crystal; space group; system; functional; remark; result; experiment
Mo4Al3; P6/mmm, No. 191; -; r2SCAN+SOC; -; density of states within about 0.2 eV of the Fermi level 0.548 states/eV per atom; -
tungstenite (WS2); P63/mmc, No. 194; -3% uniaxial strain parallel to [1-100]; GFN1-xTB (tight binding); doubtful: it relaxed to a cell whose proportions differ from the given one's by over 8%; volume 16.7 Å³/atom; unstrained WS2 (P63/mmc): volume 17.68 Å³/atom (diffraction)